Formula & Space group & System & Method & Average volume per atom [Å^3/atom] & measured \\
\hline
molybdenum mononitride & #194 & +2% biaxial strain parallel to (0001) & PBE+rVV10L & 10.3 & unstrained MoN (P63mc): volume 10.01 Å³/atom (diffraction) \\
pyrochlore lanthanum dititanate & #227 & +2% biaxial strain parallel to (001) & PBEsol & 12.9 & unstrained La2Ti2O7 (P21): volume 12.65 Å³/atom (diffraction) \\
Al3 La1 O12 Sr3 Ta1 & #38 & uniaxial [100] strain of +1.6% & MACE-MPA-0 (machine-learned potential) & 11.9 & - \\
wurtzite cadmium sulphide & - & - & PBE & 26.1 & volume 25.12 Å³/atom (diffraction) \\
Al1 Mn2 Nb1 & #225 & - & PBE & 13.5 & - \\
ordered Ta₀.₅Nb₀.₅MoP₂ & #38 & - & PBE & 15.3 & - \\
rock salt gallium nitride & - & - & PBEsol & 9.6 & GaN (P63mc): volume 11.52 Å³/atom (diffraction) \\
C3 Nb2 Ta1 & #71 & +0.5% biaxial strain parallel to (001) & PBEsol & 11.1 & - \\
hafnium diboride & #191 & P = 16 GPa & r²SCAN & 9.3 & HfB2 (P6/mmm) at ambient pressure: volume 9.90 Å³/atom (diffraction) \\
Mg2SnSiO6 & R3 & +1.5% biaxial strain in the (10-10) plane & rigid-ion Morse (force field) & 10.5 & - \\
B4 magnesium oxide & - & - & r²SCAN & 11.8 & MgO (Fm-3m): volume 9.31 Å³/atom (296 K, diffraction) \\
Ag1 Cr1 F5 & #14 & - & PBE+U & 14.4 & - \\
MoVS4 & P-6m2 & - & PBE+D3(BJ) & 16.9 & - \\
Al2 Lu1 O6 Y1 & #164 & uniaxial [0001] strain of +2.4% & MACE-MPA-0+D3(BJ) (machine-learned potential) & 11.6 & - \\
MoSeS & P-3m1 & - & r2SCAN+D3(BJ) & 19.1 & - \\
ordered In₀.₂₅Ga₀.₇₅P₀.₂₅As₀.₇₅ & #25 & uniaxial [010] strain of +1.5% & PBE & 24.6 & - \\